DFT results

WC run on LiNbO3 (C2/c, No. 15), (001) facet, 14.7 Å thick film finished: ionization potential (IP) = 5.94 eV
HSE03 run on alpha-CuInSe2, (110) facet, 10.2 Å thick film finished: ionization potential (IP) = 5.52 eV [experiment: CuInSe2 (I-42d): ionisation energy = 5.65 eV (single crystal, (011) face, photoelectron spectroscopy)]
GGA-PBE run on B1 PbS, (001) facet, 14.7 Å thick film finished: ionization potential (IP) = 4.39 eV [experiment: PbS (Fm-3m): ionisation energy = 5 eV (photoemission threshold)]
r²SCAN run on Bi2Sb4Se6Te3, two-dimensional structure finished: ionization potential (IP) = 5.65 eV
r²SCAN run on Al2GeSiO7 (Cm, No. 8), (010) facet, 3.9 Å thick film finished: ionization potential (IP) = 6.01 eV
LDA run on CdCl2 (R-3m, No. 166), two-dimensional structure, 2-layer finished: ionization potential (IP) = 8.15 eV
GGA-PBE run on BaSe2 (C2/c, No. 15), (010) facet, 7.2 Å thick film finished: ionization potential (IP) = 3.50 eV
r²SCAN run on BiI3, two-dimensional structure finished: ionization potential (IP) = 6.82 eV
GGA-PBEsol run on diamond cubic Si, (111) facet, H-passivated thin film, t = 9.5 Å finished: ionization potential (IP) = 4.80 eV
PBE+D3(BJ) run on BiSbTe3 (P21/m, No. 11), two-dimensional structure, 2-layer finished: ionization potential (IP) = 4.80 eV
GGA-PBEsol run on CsCuO (Cmcm), (100) surface, 8.9 Å film finished: ionization potential (IP) = 2.44 eV
GGA-PBE run on Sn2SbCl (R-3m, No. 166), (11-20) facet, 9.0 Å thick film finished: ionization potential (IP) = 4.11 eV
revTPSS run on HfZrO4, (010) film, about 7 Å thick ({100} on the underlying tetragonal axes), with Se for the outermost O finished: ionization potential (IP) = 4.46 eV
HSE06@PBE run on BiSbSeTe2 (C2/m), sheet, 2 layers finished: ionization potential (IP) = 4.98 eV
rev-vdW-DF2 run on ordered WSe1.5Te0.5 (Pmn21, No. 31), two-dimensional structure, 2-layer (remark: doubtful) finished: ionization potential (IP) = 4.63 eV
PBE0 run on ScTaO4 (Cmmm), (100) surface, 13.3 Å film finished: ionization potential (IP) = 8.17 eV